compound; space group; measured; functional; mean atomic volume [Å³/atom]
tetragonal TiRu2Si; P4/mmm, #123; -; DFT-r2SCAN; 13.2
orthorhombic InZr2N; Cmcm, #63; -; DFT-r2SCAN; 17.2
rhombohedral Sn3Zn3Ba; R-3m, #166; -; DFT-r2SCAN; 26.2
orthorhombic MnGdRbS3; Cmcm, #63; -; r2SCAN+rVV10; 26.1
monoclinic Sn4Pt3Rh; P2/m, #10; -; DFT-r2SCAN; 20.0
Rb4Au6S5; P-62c; volume = 28.63 Å³/atom (diffraction); r2SCAN+rVV10; 27.8
Y2Au3Si2; C2/m; -; DFT-r2SCAN; 19.3
Ga3Bi; P4mm; -; DFT-r2SCAN; 22.6
rhombohedral AuPd2RhBa6; R3, #146; -; DFT-r2SCAN; 39.9
hexagonal Ga2Au2Mg; P63/mmc, #194; -; DFT-r2SCAN; 19.6
monoclinic Au8Ca3Ge3; C2/m, #12; -; DFT-r2SCAN; 20.3
triclinic SrPdI4O12; P1, #1; -; DFT-r2SCAN; 16.1
orthorhombic Cd2Au2AgMgY3; Amm2, #38; -; DFT-r2SCAN; 22.6
rhombohedral Au4AgMg2Y; R-3m, #166; -; DFT-r2SCAN; 19.4
monoclinic InTlBr3; P21/c, #14; -; r2SCAN+rVV10; 34.9
hexagonal AuNiSr2As2; P-6m2, #187; -; DFT-r2SCAN; 23.4